{"formula": "ordered Cd0.5Zn1.5SnO3", "sg": "Pmm2", "xc": "PBE+D3(BJ)", "computed band gap [eV]": 0.3}
{"formula": "ordered AlP0.5As0.5", "sg": "P3m1", "case": "+3.6% shear deformation between [1-100] and [0001]", "xc": "WC", "computed band gap [eV]": 1.6}
{"formula": "Ga2NAs", "sg": "Cm", "case": "(001) biaxial strain, ε = +1%", "xc": "PBEsol", "computed band gap [eV]": 0.0}
{"formula": "Sr2SnTiO6", "sg": "P4/mmm", "xc": "LDA", "computed band gap [eV]": 1.9}
{"formula": "InGa4AlP6", "sg": "R3", "case": "(0001) biaxial strain, ε = -1%", "xc": "RPBE", "computed band gap [eV]": 1.5}
{"formula": "baddeleyite (ZrO2)", "case": "(010) plane strained biaxially by +1.6%, remaining dimensions unchanged", "xc": "rev-vdW-DF2", "computed band gap [eV]": 3.7, "experimental value": "unstrained ZrO2 (P21/c): band gap = 5.3 eV"}
{"formula": "K6NBr3", "sg": "Fm-3m", "case": "on the lattice of K6NI3", "xc": "r²SCANh", "computed band gap [eV]": 0.5}
{"formula": "Ta2S5", "sg": "Cmmm", "xc": "revTPSS", "computed band gap [eV]": 0.0}
{"formula": "h-BN", "case": "(0001) biaxial strain, ε = +1%", "xc": "HSE06@PBE", "computed band gap [eV]": 4.7, "experimental value": "unstrained BN (h-BN, P63/mmc): band gap = 5.97 eV (approximate)"}
{"formula": "ordered LiTa0.5Nb0.5O3", "sg": "R3", "case": "(0001) biaxial strain, ε = +1.6%", "xc": "PBEsol0", "computed band gap [eV]": 5.7}
{"formula": "FeVO3", "sg": "R3c", "case": "+3% biaxial strain in the (0001) plane, other dimensions held", "xc": "r2SCAN", "computed band gap [eV]": 0.0}
{"formula": "GeBi2Te4", "case": "2D sheet, in-plane strain: +1%, biaxial", "xc": "HSE06@PBE", "computed band gap [eV]": 1.3}
{"formula": "sphalerite ZnTe", "case": "+1.5% strain applied along the [110] axis", "xc": "PBE+D3(BJ)", "computed band gap [eV]": 1.2, "experimental value": "unstrained ZnTe (F-43m): band gap = 2.26 eV (298 K)"}
{"formula": "SnSi2O6", "sg": "C2", "case": "(001) plane strained biaxially by +1.5%, remaining dimensions unchanged", "xc": "HSE06@PBE", "computed band gap [eV]": 5.2}
{"formula": "ordered Cd0.5Zn0.5S", "sg": "R3m", "case": "(0001) biaxial strain, ε = -2%", "xc": "HSE06@PBE", "computed band gap [eV]": 2.2}
{"formula": "ordered Ga0.25Al0.75As", "sg": "Amm2", "case": "(100) biaxial strain, ε = -1.2%", "xc": "HSE06@PBE", "computed band gap [eV]": 1.8, "experimental value": "unstrained Ga0.25Al0.75As (alloy, F-43m): band gap = 2.0 eV (300 K, indirect, Schottky barrier photoresponse)"}